Computed values

compound	space group	case	method	remark	result	observed
Co2GaAl	P4/mmm	+2% biaxial strain in the (110) plane	PBE+SOC	-	electronic DOS in a window of about ±0.2 eV centered on the Fermi energy 0.563 states/eV per atom; average band velocity magnitude at EF 2.483 10⁵ m/s	-
Al3Ge	P63/mmc	on the lattice of Ga3Ge	GGA-PBEsol	-	electronic DOS in a window of about ±0.2 eV centered on the Fermi energy 0.491 states/eV per atom	-
W	Im-3m	-	DFT-LDA	-	electronic DOS in a window of about ±0.2 eV centered on the Fermi energy 0.479 states/eV per atom; average band velocity magnitude at EF 8.294 10⁵ m/s	-
GaAl3NSb3	Cm	-	GGA-PBE	-	electronic DOS in a window of about ±0.2 eV centered on the Fermi energy 0.154 states/eV per atom	-
CeNiSi2	Cmcm	-	DFT-LDA	-	electronic DOS in a window of about ±0.2 eV centered on the Fermi energy 1.156 states/eV per atom	-
TiTaNb2N4	P4/mmm	at 4.5 GPa	optB86b-vdW	-	electronic DOS in a window of about ±0.2 eV centered on the Fermi energy 0.468 states/eV per atom	-
ReSSe	-	isolated sheet	GGA-PBEsol	-	electronic DOS in a window of about ±0.2 eV centered on the Fermi energy 0.271 states/eV per atom	-
V3CN2	R32	-	GGA-PBE	-	electronic DOS in a window of about ±0.2 eV centered on the Fermi energy 0.633 states/eV per atom	-
InGa3N2As2	Pm	-	WC	-	electronic DOS in a window of about ±0.2 eV centered on the Fermi energy 0.122 states/eV per atom	-
Pd5TlAs	P4/mmm	+2% uniaxial strain along [100]	SCAN	-	electronic DOS in a window of about ±0.2 eV centered on the Fermi energy 0.158 states/eV per atom	-
AlIn3N2As2	Pm	-2.25% uniaxial strain along [100]	PBE+D2	-	electronic DOS in a window of about ±0.2 eV centered on the Fermi energy 0.123 states/eV per atom	-
orthorhombic nickel germanide	-	+1% biaxial strain in the (001) plane	GGA-PBE	-	electronic DOS in a window of about ±0.2 eV centered on the Fermi energy 0.298 states/eV per atom; mean biaxial stress (tension positive) 2.219 GPa	-
platinum silicide	F-43m	-	GGA-PBE	-	electronic DOS in a window of about ±0.2 eV centered on the Fermi energy 0.407 states/eV per atom; average band velocity magnitude at EF 9.558 10⁵ m/s	-
VReS2Te2	P-6m2	+3% biaxial strain in the (0001) plane, other dimensions held	DFT-LDA	-	electronic DOS in a window of about ±0.2 eV centered on the Fermi energy 0.718 states/eV per atom	-
Sn2GeGa5	P3m1	-	GGA-PBEsol	-	electronic DOS in a window of about ±0.2 eV centered on the Fermi energy 0.435 states/eV per atom	-
NaGaS2	P-6m2	-	PBE+rVV10L	-	electronic DOS in a window of about ±0.2 eV centered on the Fermi energy 0.606 states/eV per atom	-
R8 germanium	-	-	GGA-PBEsol	-	electronic DOS in a window of about ±0.2 eV centered on the Fermi energy 0.149 states/eV per atom	-
β-Ti3Au	Pm-3n	-	DFT-LDA	-	electronic DOS in a window of about ±0.2 eV centered on the Fermi energy 1.006 states/eV per atom	-
rhombohedral bismuth	-	+1.5% biaxial strain in the (0001) plane	GGA-PBEsol	doubtful: the k-mesh, or the interpolation on it, may be too coarse	electronic DOS in a window of about ±0.2 eV centered on the Fermi energy 0.047 states/eV per atom	-
YCI	-	isolated sheet	DFT-LDA	-	electronic DOS in a window of about ±0.2 eV centered on the Fermi energy 0.273 states/eV per atom	-
TiMo2	Fmmm	+0.5% biaxial strain in the (010) plane	GGA-PBE	-	electronic DOS in a window of about ±0.2 eV centered on the Fermi energy 1.070 states/eV per atom; average band velocity magnitude at EF 4.479 10⁵ m/s; elastic strain energy 0.837 meV/atom; mean biaxial stress (tension positive) 1.535 GPa	-
dicalcium nitride	R-3m	-	GGA-PBE	-	electronic DOS in a window of about ±0.2 eV centered on the Fermi energy 0.303 states/eV per atom; average band velocity magnitude at EF 4.597 10⁵ m/s; ħω_p (directional average) 2.648 eV; in-plane Drude plasma frequency 3.174 eV; Drude ħω_p (c-axis component) 0.941 eV; orientationally averaged ρλ figure of merit 32.30 10⁻¹⁶ Ω m²	plasma energy = 2.78 eV (Drude-Lorentz fit to reflectivity)
PtCoNi2	R3m	on the lattice of PtPdNi2	GGA-PBE	-	electronic DOS in a window of about ±0.2 eV centered on the Fermi energy 1.464 states/eV per atom; average band velocity magnitude at EF 2.637 10⁵ m/s; spin polarization near the Fermi level -73.98 %; maximum atom-resolved spin moment 1.903 Bohr magnetons; ħω_p (directional average) 5.828 eV; in-plane Drude plasma frequency 6.277 eV	-
NbW2Mo2	Fmm2	+1.5% biaxial strain in the (001) plane, other dimensions held	GGA-PBEsol	-	electronic DOS in a window of about ±0.2 eV centered on the Fermi energy 0.488 states/eV per atom; elastic strain energy 12.77 meV/atom; mean biaxial stress (tension positive) 8.766 GPa	-